DFT results

ordered In0.5Ga0.125Al0.375As in I-4m2
functional: DFT (r2SCAN)
V/N: 25.5 Å3/atom

Ti3Zn2Ga in P4/mmm
functional: PET-OMat-S (machine-learned potential)
V/N: 15.6 Å3/atom

TiGe2 in P6222
functional: DFT (PBEsol)
V/N: 15.5 Å3/atom
observed: TiGe2 (Fddd): volume = 15.97 Å³/atom (diffraction)

BaAuSeF in P4/nmm
functional: SG4
V/N: 21.1 Å3/atom

ordered ZnS0.8Se0.2 in R3m
functional: hybrid DFT (HSE06)
V/N: 20.6 Å3/atom

W2RuN in P-6m2
functional: HSEsol
V/N: 12.1 Å3/atom

BeHg2Te3 in Cmc21
functional: HISS
V/N: 29.7 Å3/atom

LuRh2PtB in P4/mmm
functional: AM05
V/N: 14.3 Å3/atom

PbSn3S4 in Cmmm
functional: PET-OMat-S (machine-learned potential)
V/N: 25.5 Å3/atom

ordered AlP0.25As0.75 in Amm2
functional: DFT (PBEsol)
V/N: 22.3 Å3/atom

BaSrAl2Ga2O8 in P-3
functional: PET-MAD-S 1.6 (machine-learned potential)
V/N: 14.0 Å3/atom

C2HgN2 in I-42d
functional: r2SCAN+D3(BJ)
V/N: 20.0 Å3/atom
observed: volume = 20.90 Å³/atom (diffraction)

SrCaCdAsSb in Cmc21
functional: hybrid DFT (HSE06)
V/N: 29.7 Å3/atom

YRhCuSi2 in I-4m2
functional: DFT (r2SCAN)
V/N: 16.0 Å3/atom

ordered In0.25Ga0.25Al0.5P in P-42m, +0.8% uniaxial strain along [001]
functional: DFT (r2SCAN)
V/N: 21.7 Å3/atom

ordered FrAuSe0.25S0.75 in Imm2
functional: DFT (PBEsol)
V/N: 34.9 Å3/atom

BeZnSnPbAs4 in I-4
functional: MACE-MPA-0 (machine-learned potential)
V/N: 24.9 Å3/atom

KTaN2 in I-42d
functional: PET-MAD-S 1.6 (machine-learned potential)
V/N: 18.5 Å3/atom

AlB2-type LuB2 in P6/mmm
functional: hybrid DFT (HSE06)
V/N: 11.2 Å3/atom
observed: volume = 11.26 Å³/atom (diffraction)

ordered CuIn0.5Ga0.5S2 in I-4
functional: r2SCAN+D3(BJ)-ATM
V/N: 19.6 Å3/atom

Rh3Cu6In2Sn in C2/m
functional: HISS
V/N: 14.3 Å3/atom

InAlS2 in I4/mcm
functional: hybrid DFT (HSE06)
V/N: 22.9 Å3/atom

SrAu2Sn2 in I4/mmm
functional: DFT (PBEsol)
V/N: 24.8 Å3/atom

CuAgCdSiS2Te2 in C2
functional: DFT (r2SCAN)
V/N: 24.9 Å3/atom